Simulation summary

r2SCAN+D3(BJ) run on WSI4 [P-1, #2] finished: orientationally averaged effective hole mass (harmonic average) = 1.055 m0, median photon energy of the optical transitions = 2.261 eV
AM05 run on MnFeNi4Ga2 [P4/mmm, #123], uniaxial ε_[001] = +3%, ε⊥ = 0 finished: net magnetization = 0.97 μB per atom
mTASK run on chalcopyrite CdSnAs2, biaxial ε∥ = +1.5%, (110) plane finished: theoretical E_gap = 0.32 eV [measured: unstrained CdSnAs2 (chalcopyrite, I-42d): band gap 0.26 eV]
PBEsol run on Co4Pt5Cu [P4/mmm, #123], biaxial ε∥ = +2%, (001) plane finished: V/N = 13.2 A^3/atom
HSE06+BSE run on CsYbF3 [Pm-3m, #221] finished: 193 nm extinction coefficient = 0.000
PBEsol run on AuAgCu2In2 [P3m1, #156] finished: enthalpy of formation = 0.00 eV per atom
PET-MAD-S 1.6 (machine-learned potential) run on Zr3Ir2RhGa3 [P-62m, #189] (remark: doubtful: it relaxed to a cell whose proportions differ from the given one's by over 8%) finished: V/N = 16.9 A^3/atom
MS0 run on PbSn2ZnSe4 [Pmm2, #25] (remark: doubtful: it includes the strain energy of another functional's geometry) finished: enthalpy of formation = -0.34 eV per atom
PBEsol run on UCo5Si3 [P4/mmm], +1.5% biaxial strain in the (001) plane finished: lattice parameter a = 3.907 angstrom, c-axis length = 7.403 angstrom, mass per unit volume = 9.065 g/cm3, mean nearest-neighbour distance = 2.379 angstrom, minimum first-shell distance around Si = 2.275 angstrom, longest Si bond length in the first coordination shell = 2.526 angstrom
HSEsol run on C18H4F4N4S4 [P-1], at 2 GPa finished: electron effective mass = 0.95 m0
SCAN+rVV10 run on Be2Mg3Se2Te3 [R3m, #160] finished: orientationally averaged effective hole mass (harmonic average) = 0.482 m0
PBEsol run on TaHf2C2 [R-3m], on the lattice of TaV2C2 finished: theoretical E_gap = 0.00 eV
PBEsol run on Zr2FeIr2CoAl2 [P-4m2, #115], uniaxial [001] strain of +0.5% finished: ⟨ε⊥⟩ = -0.180 %
PBEsol run on L10 NiFe [P4/mmm, #123], uniaxial ε_[100] = +3%, ε⊥ = 0 (remark: not the ground state) finished: net magnetization = 0.00 μB per atom [measured: unstrained Fe0.5Ni0.5 (alloy, Fm-3m): saturation moment per atom 1.65 μB (magnetisation)]
BEEF-vdW run on B19 WIr, [001]–[100] shear strain: +2.25% finished: electronic density of states near the Fermi level (within about 0.2 eV) = 0.654 states/eV per atom, mean Fermi speed = 5.220 10⁵ m/s, energy difference ΔE with respect to the unstrained lattice = 3.967 meV/atom, stress in shear = 3.708 GPa
PET-OMAD-S (machine-learned potential) run on HfAgF6 [P4/mmm, #123], P4/mmm configuration, 67% heteroatomic pairs finished: energy relative to the ordered Fm-3m structure = -35.14 meV/atom
DD-r2SCANH+SOC run on CsRbK2Pt2Te4 [C2] finished: theoretical E_gap = 1.93 eV
MACE-MPA-0 (machine-learned potential) run on NbNi6Ge6 [P6/mmm] finished: enthalpy of formation = -0.29 eV per atom
LDA run on V2Sn2S3Se5 [P3m1, #156], alternating spin-up and spin-down (10-10) planes (remark: doubtful: it includes the strain energy of another functional's geometry) finished: total energy referenced to the ferromagnetically initialised calculation = 69.33 meV per V atom
HSE06+D3 run on S [P2_1/c, #14] finished: minimum first-shell distance around S = 2.031 angstrom, longest S bond length in the first coordination shell = 2.050 angstrom
r²SCAN run on AuSb3O6 [P2/m, #10], P = 10 GPa finished: theoretical E_gap = 0.45 eV
mBEEF run on IrCoCu2Al6 [P3m1, #156], [0001]–[1-100] shear strain: +2.25% finished: electronic density of states near the Fermi level (within about 0.2 eV) = 0.251 states/eV per atom
PBEsol run on In3As2Sb [P31m, #157] finished: enthalpy of formation = -0.13 eV per atom
SevenNet-0 (machine-learned potential) run on NiAg2CuIn2 [P3m1] finished: enthalpy of formation = 0.03 eV per atom